Calculated properties

| Crystal | Symmetry | Case | experiment | Functional | V/N [Å^3/atom] |
|---|---|---|---|---|---|
| IrAg | P-6m2 | - | - | DFT-PBE | 15.9 |
| In4As3Sb | I-42m | - | - | DFT-PBEsol | 29.8 |
| rock-salt MgS | Fm-3m | - | volume 17.61 Å³/atom (diffraction) | DFT-PBEsol | 17.4 |
| HfTiN | Pmn2₁ | - | - | DFT-PBEsol | 13.6 |
| 3C-SiC | F-43m | -2.4% uniaxial strain along [110] | unstrained SiC (F-43m): volume 10.35 Å³/atom (diffraction) | MACE-MPA-0 (machine-learned potential) | 10.4 |
| L12 Pt3Sn | Pm-3m | at 12 GPa | Pt3Sn (Pm-3m) at ambient pressure: volume 16.00 Å³/atom (diffraction) | optB88-vdW | 16.2 |
| TaMo₃ | Fm-3m | - | - | PET-OMAD-S (machine-learned potential) | 15.8 |
| cubic BaSnO₃ | - | - | volume 13.87 Å³/atom (diffraction) | r²SCAN+D3(BJ) | 14.0 |
| NaAs3 | R-3m | - | - | WC | 33.3 |
| c-Si | - | under 8 GPa | Si (Fd-3m) at ambient pressure: volume 20.02 Å³/atom (diffraction) | spline MEAM (force field) | 17.9 |
| InAlN2 | R-3m | - | - | PET-OMAD-S (machine-learned potential) | 10.4 |
| cubic Nb₃Sn | - | - | volume 18.49 Å³/atom (diffraction) | DFT-PBEsol | 18.1 |
| SiSn | P-6m2 | +1.5% isotropic strain within the (0001) plane | - | PET-OMat-S (machine-learned potential) | 28.6 |
| Ca4Se3O | Pm-3m | - | - | PET-OMAD-S (machine-learned potential) | 22.8 |
| KNaF₂ | P4/mmm | - | - | DFT-PBEsol | 16.0 |
| Nb4Ru2CN | P-3m1 | - | - | PET-MAD-S 1.6 (machine-learned potential) | 13.8 |